DFT results

Crystal	Symmetry	System	experiment	Method	Remark	Volume [Å³ per atom]
Pb2Si2CGe3	Cmm2	-	-	SOGGA	-	22.3
ReRu3	P63/mmc	-	-	SevenNet-0 (machine-learned potential)	-	14.2
ZnPbTe₂	R3̄m, rhombohedral	at 1.5 GPa	-	DFT (r2SCAN)	-	28.0
C₂F₆O	P2₁/m, monoclinic	-	-	rev-vdW-DF2	-	12.2
InB2	P6/mmm	-	-	SCAN	-	11.5
Al₂PtIrMg₄	P6̄m2, hexagonal	-	-	hybrid DFT (HSE06)	-	17.5
AlGa₂InP₄	I4̄, tetragonal	-	-	DFT (PBEsol)	-	21.4
AgAu₃La₄	Pmm2, orthorhombic	-	-	hybrid DFT (HSE06)	-	28.2
PdPt₂Se₆	P3̄1m, trigonal	P3̄1m site ordering, fraction of unlike pairs = 67%	-	rVV10	-	21.6
B₆P₃BiSb₂	P3m1, trigonal	-	-	MACE-MPA-0 (machine-learned potential)	-	15.4
Nb₅Se₄	I4/m, tetragonal	-	-	GFN1-xTB (tight binding)	-	18.1
InZn₂Y₂	P4/mbm, tetragonal	-	-	DFT (PBEsol)	-	21.9
MoNbTi₂S₈	Pmm2, orthorhombic	-	-	r2SCAN+rVV10	-	19.1
tetragonal YSi₂	-	(110) biaxial strain, ε = +0.5%	unstrained YSi2 (P6/mmm): volume = 17.53 Å³/atom (diffraction)	hybrid DFT (HSE06)	-	19.2
InScO₃	R3̄, rhombohedral	-	-	AM05	-	13.0
AgIrPt4Al8	P2/m	-	-	hybrid DFT (HSE06)	-	15.5
Hf2TiSiO8	Cmm2	-	-	MACE-MPA-0 (machine-learned potential)	-	10.9
Co₄SiGe	Pmn2₁, orthorhombic	-	-	DFT (r2SCAN)	-	10.9
CuBSSe	Cc	+0.8% biaxial strain in the (100) plane	-	DFT (r2SCAN)	-	15.6
FeCo9Zn2	P4/mmm	-	-	DFT (PBEsol)	-	10.9
CoFe₆	R3̄m, rhombohedral	at 1.5 GPa	-	rVV10	-	11.5
AlIn₃P₄	Cm, monoclinic	-	-	DFT (PBEsol)	-	24.0
RhCr	R3̄m, rhombohedral	-	-	MACE-MPA-0 (machine-learned potential)	not the ground state	13.2
In₂MgS₃	P3̄m1, trigonal	-	-	DFT (PBEsol)	-	20.5
Ga₂Rh₂Ge	P3̄m1, trigonal	-	-	SG4	-	15.4
GaSc₄C₂Sb	P6̄m2, hexagonal	-	-	DFT (LDA)	-	16.7
chalcopyrite CuGaS2	I-42d	-	volume = 18.75 Å³/atom (diffraction)	DFT (PBEsol)	-	18.3
RuNbSi	P6̄2m, hexagonal	-	-	mBEEF	-	14.4
Co₇Zr	P6̄m2, hexagonal	-	-	MACE-MPA-0 (machine-learned potential)	-	12.1
Cu₅Ni₃	P4mm, tetragonal	-	-	EAM (force field)	-	11.6
SnCu₆	R3̄m, rhombohedral	-	-	r2SCAN+SOC	-	13.0
AuAlSnSe4	I-4	-	-	PET-MAD-S 1.6 (machine-learned potential)	-	26.8